Simulation summary

formula, symmetry, case, functional, remark, result, experiment
hexagonal NiSe, P63/mmc, under an applied pressure of 3 GPa, PET-OMat-S (machine-learned potential), without LO-TO splitting, top optical phonon 236 cm⁻¹, -
SnSi4C5, R3m, -, PET-OMAD-S (machine-learned potential), -, energy of formation 0.05 eV per atom, -
cubic LiIn, Pm-3m, -, PBE, -, Poisson's ratio (Hill average) 0.260, -
MoVSn2Se8, P2/m, at 2 GPa, r2SCAN+rVV10, -, density of states within about 0.4 eV of the Fermi level 0.521 states/eV per atom, -
trigonal CdMn3Se4, P3m1, -, PBE0, -, net moment 1.88 μB per atom, -
PtPdS4, -, 2D sheet, PBEsol, doubtful, hole mass (harmonic mean over directions) 0.905 m_e, -
orthorhombic AlBAs2, Amm2, -, PBE+D3(BJ), -, energy of formation 0.46 eV per atom, -
tetragonal Sr2Ni2O5, P4/mmm, -, SevenNet-l3i5 (machine-learned potential), -, elastic constant C44 34.47 GPa, -
orthorhombic ordered Mo0.75W0.25S2, Imm2, (010)-plane biaxial strain: -2%, r2SCAN+D3(BJ), -, volume 17.3 Å³ per atom, -
YGa2N3, Cm, -, GLLB-SC, -, calculated smallest direct gap 2.537 eV, -
monoclinic Ba2Fe7Cd3O14, C2/m, -, PBE+U, -, lattice constant a 11.19 Å; lattice constant b 6.231 Å; lattice constant c 10.61 Å; β of the conventional cell 90.70 °, -
tetragonal PbAl2ZrO6, P4/mmm, -, SevenNet-0 (machine-learned potential), -, bulk modulus 199 GPa, -
monoclinic ordered CoGe0.25Si0.75, P21, under an applied pressure of 7.5 GPa, PBE, -, calculated band gap 0.00 eV, -
monoclinic ordered GeS0.25Se0.75, Pm, "(001) biaxial strain, ε∥ = -3%, ε⊥ = 0", rev-vdW-DF2, -, mean distance to the nearest neighbour 2.524 Å; shortest distance from Ge to its first shell of neighbours 2.440 Å; longest distance from Ge to its first shell of neighbours 2.609 Å, -
rhombohedral HTaO3, R-3c, under an applied pressure of 4 GPa, PET-OMat-S (machine-learned potential), -, volume 9.0 Å³ per atom, -
tetragonal Pr2CuO4, I4/mmm, +2.4% [100]/[001] shear strain, PET-OMat-S (machine-learned potential), -, energy relative to the unstrained cell 0.894 meV/atom; shear stress 0.831 GPa, -
chalcopyrite CuGaSe2, I-42d, -, PET-OMat-S+D3(BJ) (machine-learned potential), -, volume 21.7 Å³ per atom, "volume = 21.76 Å³/atom (293 K, diffraction)"
orthorhombic Mg3B2O6, Pnnm, (010)-plane biaxial strain: -4.5%, PBEsol, -, lattice constant a 4.300 Å; lattice constant b 5.547 Å; lattice constant c 8.046 Å; density 3.297 g/cm³; mean distance to the nearest neighbour 1.545 Å; shortest distance from B to its first shell of neighbours 1.364 Å, "Mg3B2O6 (Pnnm): a = 4.497, b = 5.398, c = 8.416 Å (diffraction, on the paper's own axes); unstrained Mg3B2O6 (kotoite, Pnnm): density = 3.1 g/cm³ (natural mineral)"
AgIn2Sn2, I4mm, "-2.25% biaxial strain in the (001) plane, other dimensions held", PBE+D3(BJ), -, "density of states within about 0.2 eV of the Fermi level 0.444 states/eV per atom; energy relative to the unstrained cell 9.206 meV/atom; mean in-plane stress, positive in tension -2.738 GPa", -
orthorhombic NbWCO, Pmma, -, PET-MAD-S 1.6 (machine-learned potential), without LO-TO splitting, top optical phonon 841 cm⁻¹, -
orthorhombic InGaTeSe, Ima2, [100] axis strained uniaxially by +1%, PBEsol, -, volume 26.7 Å³ per atom, -
2H-Si0.5Ge0.5, -, (10-10)-plane biaxial strain: +1.6%, PBE, -, volume 22.7 Å³ per atom, -
B2NAs, C2/m, -, PET-MAD-S 1.6 (machine-learned potential), doubtful: it includes the strain energy of another functional's geometry, energy of formation -0.04 eV per atom, -
tetragonal TiFeCoPt, P4mm, "+3% strain along the [110] axis, no transverse cell relaxation", PBE, doubtful, energy relative to the unstrained cell 9.792 meV/atom, -
monoclinic GaAlB2N4, Cm, [001] axis strained uniaxially by +3%, LDA, -, calculated band gap 3.60 eV, -
chalcopyrite AgInS2, -, (110)-plane biaxial strain: -1%, r²SCAN, -, strain normal to the (110) plane 1.090 %, -
monoclinic Hf2TiWN4, P2/m, -, PBE, -, calculated band gap 0.00 eV, -
LiMgBi, P4/nmm, -, PET-OMat-S (machine-learned potential), -, shear modulus (Hill average) 16.62 GPa; Young's modulus (Hill average) 43.19 GPa; elastic constant C11 60.21 GPa; elastic constant C12 29.70 GPa; elastic constant C13 21.38 GPa; elastic constant C33 58.36 GPa, -
tetragonal ordered Cd0.5Hg0.5Se, P-4m2, in the CdHgS2 lattice, Stillinger-Weber (force field), without LO-TO splitting, top optical phonon 268 cm⁻¹, -
In3Cu5O4, C2/m, -, PBEsol, -, volume 16.0 Å³ per atom, -
Pb2MgSSe2, Immm, -, PBEsol, -, volume 25.1 Å³ per atom, -
trigonal SnZr2CGe2, P3m1, -, rev-vdW-DF2, -, density 5.843 g/cm³; mean distance to the nearest neighbour 2.443 Å; lattice constant a 3.307 Å; lattice constant c 13.75 Å; mean distance from the Zr site to its first shell of neighbours 2.537 Å, -